Compound, Symmetry, Case, Functional, Remark, Result, experiment
Pt2Te, "P6_3/mmc, hexagonal", -, r2SCAN+rVV10, -, average volume per atom 19.3 A^3/atom, -
Ba2SrBi2, P-3m1, -, PBEsol, -, compression modulus 27 GPa, -
NiAsS, Pmn21, -, BEEF-vdW, -, formation energy -0.31 eV per atom, -
MgYPdAu, "F-43m, cubic", -, r2SCAN, -, computed energy band gap 0.00 eV, -
Rb3YCl6, "R-3, rhombohedral", -, LDA, -, frequency of the lowest Γ-point optical mode (negative values denote imaginary frequencies) 50.53 cm-1, -
hexagonal Gd2O3, P-3m1, -1.2% biaxial strain in the (10-10) plane, r2SCAN, -, average volume per atom 14.1 A^3/atom, unstrained Gd2O3 (Ia-3): volume = 15.70 Å³/atom (diffraction)
Ga2AlPAs2, "P3m1, trigonal", -, v2-sregTM, -, electron effective mass 0.36 mₑ, -
alpha-SnS, "Pnma, orthorhombic", (001) plane strained biaxially by -3%, LDA, -, "strain-induced change in total energy 8.447 meV per atom; average in-plane normal stress (+ tensile, − compressive) -2.004 GPa", -
InGa5Se5S, "Cm, monoclinic", pressure: 3 GPa, rVV10, -, computed minimum vertical band gap 0.408 eV, -
zinc-blende SrO, -, -, LDA, -, average volume per atom 20.5 A^3/atom, "SrO (Fm-3m): volume = 17.19 Å³/atom (298 K, diffraction)"
Li4RaSb2, "R-3m, rhombohedral", -, DD-r2SCANH, -, computed energy band gap 1.34 eV, -
ordered Ga0.5Al0.5Te0.5S0.5, "P3m1, trigonal", "-2.4% (0001) biaxial strain, out-of-plane dimension fixed", HSE06+D3(BJ), -, computed energy band gap 1.09 eV, -
Mg2ZnHg3Se3Te3, "Cm, monoclinic", -, PET-MAD-S 1.6 (machine-learned potential), -, frequency of the lowest Γ-point optical mode (negative values denote imaginary frequencies) 26.94 cm-1, -
MgZnCdS3, P1, -, MACE-MPA-0 (machine-learned potential), -, compression modulus 59 GPa, -
Sr2Pt2Cd, "Immm, orthorhombic", -, PET-OMat-S (machine-learned potential), -, average volume per atom 25.6 A^3/atom, "volume = 24.86 Å³/atom (293 K, diffraction)"
K2NiF4-type Ba2RuO4, -, -, r2SCAN, -, frequency of the lowest Γ-point optical mode (negative values denote imaginary frequencies) 96.94 cm-1, -
Fe4TiSi3, P4/mmm, -, PBEsol, -, formation energy -0.74 eV per atom, -
Cd2ZnS2Te, "I-4m2, tetragonal", -, PBEsol, -, Voigt–Reuss–Hill shear modulus 17.12 GPa; Hill-averaged Young's modulus 46.74 GPa; elastic constant C11 90.34 GPa; elastic constant C12 34.11 GPa; elastic constant C13 50.05 GPa, -
Pt2AuAl, P4/mmm, -, r2SCAN, doubtful, average band velocity magnitude at EF 4.903 10⁵ m/s, -
CdSbO2F, "P2_1/m, monoclinic", "+1% (100) biaxial strain, out-of-plane dimension fixed", HSE06+D3(BJ), -, computed energy band gap 3.16 eV, -
ZrIrCu, "Cmcm, orthorhombic", pressure: 20 GPa, r2SCAN, -, average volume per atom 15.0 A^3/atom, -
CaLaAuIn, "F-43m, cubic", -, vdW-DF-cx, -, frequency of the lowest Γ-point optical mode (negative values denote imaginary frequencies) 50.10 cm-1, -
ε-TaN, "P-62m, hexagonal", pressure: 2 GPa, r2SCAN, -, relative change in volume ΔV/V0 -0.603 %, -
CsTlO2, "R-3m, rhombohedral", (0001) plane strained biaxially by -2.25%, HSE06, -, computed energy band gap 2.33 eV, -